Computed values

[DFT (PBEsol)] Ba₂CuZn (space group R3m): DOS within ~0.2 eV of EF = 0.830 states/eV per atom, mean carrier speed at the Fermi energy = 3.946 10⁵ m/s, Voigt–Reuss–Hill shear modulus = 6.35 GPa, modulus of elasticity (Hill average) = 16.76 GPa, c11 = 33.33 GPa, c12 = 16.71 GPa
[DFT-LDA] GaHCl (space group I4/mmm): V/N = 20 Å3/atom
[r2SCAN meta-GGA] TlMgScI₂Br₄ (space group C2): ρ = 4.384 g/cm^3, ⟨dNN⟩ = 2.784 angstrom, unit cell dimension a = 7.206 angstrom, length of lattice vector b = 12.04 angstrom, unit cell dimension c = 7.412 angstrom, interaxial angle β in the conventional cell = 93.84 deg
[WC] SnGe₄C (space group I4̄m2), at 2 GPa: DOS within ~0.2 eV of EF = 0.248 states/eV per atom
[r2SCAN+D3(BJ)] Pt₃TeS₂Se₃ (space group Cm), -1% uniaxial strain parallel to [010]: V/N = 21 Å3/atom
[PBEsol+D3(BJ)] BaGaPO (space group P3m1): electron effective mass m* = 0.29 m₀
[SevenNet-l3i5+D3(BJ) (machine-learned potential)] MgHg₃SSe₂Te (space group Cm), -1.2% (100) biaxial strain: V/N = 29 Å3/atom
[r2SCAN meta-GGA] GaAl3N4 (space group R-3m): minimum optical phonon frequency ω_min at the Γ point (imaginary modes negative) = 159.8 cm^-1, orientation-averaged phonon thermal conductivity at 300 K = 21.10 W/m-K, κ_lat ⊥ c at 300 K = 25.07 W/m-K, lattice thermal conductivity κL along c at 300 K = 13.16 W/m-K, lattice thermal conductivity (κxx + κyy + κzz)/3 at 300 K with one isotope per element = 21.24 W/m-K
[r2SCAN meta-GGA] V₂W (space group P3̄m1): V/N = 14 Å3/atom
[PBEsol+D3] In₂PAs (space group R3m), +1% (0001) biaxial strain: strain-induced change in total energy = 2.092 meV atom⁻¹, mean in-plane normal stress in the tension-positive convention = 1.213 GPa
[RPA@r2SCAN] PdAg3 (space group I4/mmm): heat of formation = 0.0 eV atom⁻¹
[HSE06 hybrid DFT] TiIrPt₂ (space group P4/mmm): V/N = 15 Å3/atom
[HSE06 hybrid DFT] Hg₂Zn₃S₄Se (space group Imm2): calculated minimum direct energy gap = 1.498 eV
[r2SCAN meta-GGA] Heusler Co₂MnSb (space group Fm3̄m): unit cell dimension a = 5.974 angstrom, ρ = 9.179 g/cm^3, ⟨dNN⟩ = 2.587 angstrom, shortest center-to-vertex distance in the Co coordination polyhedron = 2.587 angstrom, first-shell Co bond distance (max.) = 2.587 angstrom
[MACE-MPA-0 (machine-learned potential)] HfAgNiAl (space group P6₃mc) (remark: without LO-TO splitting): highest optical phonon frequency at Γ = 306 cm^-1
[HISS] Zr₂Ti₃Ir (space group R3̄m): minimum optical phonon frequency ω_min at the Γ point (imaginary modes negative) = 105.6 cm^-1
[HSE12s] GaAl₃As₄ (space group P3̄m1): calculated energy band gap = 0.0 eV; vs experiment: Ga0.25Al0.75As (alloy, F-43m): band gap = 2.0 eV (300 K, indirect, Schottky barrier photoresponse)
[r2SCAN meta-GGA] Mg₈Te₇O (space group P3m1): highest Γ-point phonon frequency of the simulation cell = 425.6 cm^-1, ΔH_mix relative to MgTe (P63mc) and MgO (P63mc) = 107.6 meV atom⁻¹
[OFR2] WN (space group Fm-3m): V/N = 10 Å3/atom; vs experiment: WN (P-6m2): volume = 10.23 Å³/atom (diffraction)
[DFT (PBEsol)] La₂Au₃Si (space group Pmm2): longitudinal wave velocity of the polycrystalline aggregate = 3.410 km s⁻¹, shear sound speed (polycrystalline) = 1.623 km s⁻¹, ΘD (elastic) = 191.5 K
[HSE06 hybrid DFT] MgZnCd₅Te₇ (space group Cm), at 4 GPa: first-shell Cd bond distance (max.) = 2.769 angstrom, (V − V0)/V0 = -7.964 %
[TASK] NbFeP (space group F4̄3m), using the NbFeAs cell parameters: calculated minimum direct energy gap = 1.489 eV
[DFT (PBEsol)] NaCaLaBr6 (space group P3): V/N = 27 Å3/atom
[DFT-LDA] MgZn₄Se₃Te₂ (space group R3m): electron effective mass m* = 0.08 m₀